Calculations on ZrTa2PdZn2 in I4mm, No. 107 with DFT-HSE06 (remark: doubtful: the cell and its end members may not have kept one structure) yield a mixing enthalpy with respect to P4/mmm Zr3PdZn2 and P4/mmm Ta3PdZn2 of 23.08 meV atom⁻¹. Calculations on Ti2GaC in R-3m, No. 166 with DFT-r2SCAN yield a product of resistivity and electron mean free path in the ab plane of 12.21 10⁻¹⁶ Ω m² and a ρλ along the c-axis of 40.18 10⁻¹⁶ Ω m². Calculations on AlSc3Ru2 in P4/mmm (on the lattice of MgSc3Ru2) with DFT-HSE06 yield a computed energy gap of 0.00 eV. With DFT-r2SCAN, we obtain for A-type Lu2O3 in P-3m1, No. 164 a mean atomic volume of 12.7 A^3/atom. As measured, Lu2O3 (I213) has a volume of 14.02 Å³/atom (diffraction). With DFT (LDA), we obtain for Na2LiTlI4 in Cmmm, No. 65 (biaxially strained by -0.5% in the (010) plane) a static relative permittivity of 11.7. With optB88-vdW, we obtain for cubic TiAl3 (remark: without LO-TO splitting) a highest Γ-point phonon frequency of 336 1/cm. Calculations on LiNaGa2S4 in I-4 with DFT-HSE06 yield a crystallographic density D_x of 2.835 g/cm³ and a cell parameter a of 5.940 Å. Calculations on ZrCuGa2 in P4/mmm (at 1.5 GPa) with HISS yield a computed energy gap of 0.00 eV.